Calculated properties

## PbGe₃ (No. 115)
PET-OMat-S (machine-learned potential) results
enthalpy of formation: 0.18 eV per atom

## Pt5Ag3 (Amm2)
PET-OMat-S (machine-learned potential) results
enthalpy of formation: -0.03 eV per atom

## TiSb (P213)
DFT (PBEsol) results
D_calc: 7.395 g/cm3
average nearest-neighbor distance: 2.764 Å
a: 5.341 Å
average distance from the Ti site to its 13 nearest neighbors: 3.056 Å

## fluorite-type SrCl2 (Fm-3m)
rev-vdW-DF2 results
relative energy vs. the P63/mmc polymorph: -140.2 meV per atom

## Sn₂CdPb₅Te₈ (No. 8)
r2SCAN meta-GGA results
hole effective mass (harmonic mean over directions): 0.331 mₑ

## In2Se5 (Cc), -3% uniaxial strain along [100]
rev-vdW-DF2 results
hole effective mass (harmonic mean over directions): 0.964 mₑ
energy relative to the unstrained structure: 3.782 meV per atom
uniaxial normal stress (compression negative): -1.471 GPa

## MoCr₄V₂Ta (No. 47)
DFT (PBEsol) results
enthalpy of formation: 0.00 eV per atom

## Mo₂TiSiN₂ (No. 99)
DFT (PBEsol) results
volume: 11.8 Å^3/atom

## Al₂CrHf₃C₂ (No. 156)
SevenNet-0 (machine-learned potential) results
shear modulus (VRH average): 57.99 GPa
Young's modulus (Voigt–Reuss–Hill average): 151.9 GPa
elastic stiffness coefficient c11: 189.6 GPa
elastic stiffness coefficient c12: 80.25 GPa
elastic stiffness coefficient c13: 111.1 GPa
elastic stiffness coefficient c33: 229.5 GPa

## P₂Te₃ (No. 12)
r²SCAN+D3(BJ) results
enthalpy of formation: 0.20 eV per atom

## PtNiMg₄S₈ (No. 12), uniaxially strained by +0.8% along [100]
HSE06 hybrid DFT results
remark: doubtful: the average over energy may be far from the value at the Fermi level itself, and can even change the other way
D(E) averaged from about 0.4 eV below to about 0.4 eV above EF: 0.149 states/eV per atom

## ordered K₀.₂Na₀.₈Br (No. 71)
HSE06 hybrid DFT results
enthalpy of formation: -1.77 eV per atom

## IrTe₆I₃ (No. 167)
HSE06@PBE results
theoretical lowest direct bandgap: 1.289 eV

## Sc4AgGa2In (R-3m), at 8 GPa
DFT (PBEsol) results
volume: 18.0 Å^3/atom

## Na₂O (No. 136)
HSE06 hybrid DFT results
theoretical lowest direct bandgap: 2.426 eV

## MnIr (No. 123), +1% isotropic strain within the (001) plane
HISS results
D(E) averaged from about 0.4 eV below to about 0.4 eV above EF: 0.575 states/eV per atom
spin polarization ratio near the Fermi energy: -25.23 %
maximum site-projected spin moment: 4.106 μB

## CdCa₂O₃ (No. 12)
DFT (PBEsol) results
volume: 13.2 Å^3/atom

## Hf₂NaN₃ (No. 164)
BEEF-vdW results
shear modulus (VRH average): 88.96 GPa
Young's modulus (Voigt–Reuss–Hill average): 220.3 GPa
elastic stiffness coefficient c11: 373.7 GPa
elastic stiffness coefficient c12: 106.1 GPa
elastic stiffness coefficient c13: 38.78 GPa

## Sn₇C (No. 6)
optB88-vdW results
D(E) averaged from about 0.2 eV below to about 0.2 eV above EF: 0.227 states/eV per atom

## SrPd5 (F-43m)
HISS results
Poisson's ratio νH in the Hill approximation: 0.361
speed of sound (longitudinal, polycrystalline): 4.005 km/s
speed of sound (shear waves, polycrystal): 1.869 km/s
Debye temperature (elastic): 238.5 K

## ZnPbMg₂Te₄ (No. 6)
DFT (PBEsol) results
volume: 32.8 Å^3/atom

## PtPd₂Y₃Li₃Si₃ (No. 9)
r2SCAN meta-GGA results
remark: doubtful: it includes the strain energy of another functional's geometry
ΔE vs. Imm2 order: -0.016 meV per atom

## C₂₂H₁₅Cl₂O₆P (No. 1)
PBEsol+D3(BJ) results
remark: doubtful
hole effective mass (harmonic mean over directions): 3.735 mₑ

## Cu₅Pd₂ (No. 15)
vdW-DF2 results
D(E) averaged from about 0.4 eV below to about 0.4 eV above EF: 0.303 states/eV per atom

## AlBiO3 (C2/m), +1% biaxial strain in the (001) plane
PET-OMat-S+D3(BJ) (machine-learned potential) results
energy relative to the unstrained structure: 1.283 meV per atom
half-trace of the in-plane stress tensor (compression negative): 1.652 GPa

## Mg₄S₂SeTe (No. 156)
DFT-LDA results
remark: doubtful: it includes the strain energy of another functional's geometry
enthalpy of formation: -1.18 eV per atom

## PbSiGe₂ (No. 38)
OFR2 results
D(E) averaged from about 0.2 eV below to about 0.2 eV above EF: 0.073 states/eV per atom

## PtV (No. 221)
r2SCAN meta-GGA results
remark: doubtful: two programs disagree under PBEsol
power reflection coefficient at 589 nm: 66.03 %
real refractive index (589 nm): 1.585
k (589 nm): 3.461
real refractive index (193 nm): 1.436
k (193 nm): 2.268

## Ir₄Ta₄NaBa₃ (No. 107)
SG4 results
volume: 25.5 Å^3/atom

## theta-Al2Cu (I4/mcm), -0.75% uniaxial strain along [100]
r2SCAN meta-GGA results
volume: 14.4 Å^3/atom
experiment: unstrained Al2Cu (I4/mcm): volume = 14.96 Å³/atom (diffraction)

## Sc8Pt4Cu2ZnCd (P2/m), -1.6% biaxial strain in the (001) plane
HSE06 hybrid DFT results
volume: 17.8 Å^3/atom

## Sn₂BiNaO₆ (No. 123)
WC results
theoretical energy band gap: 1.78 eV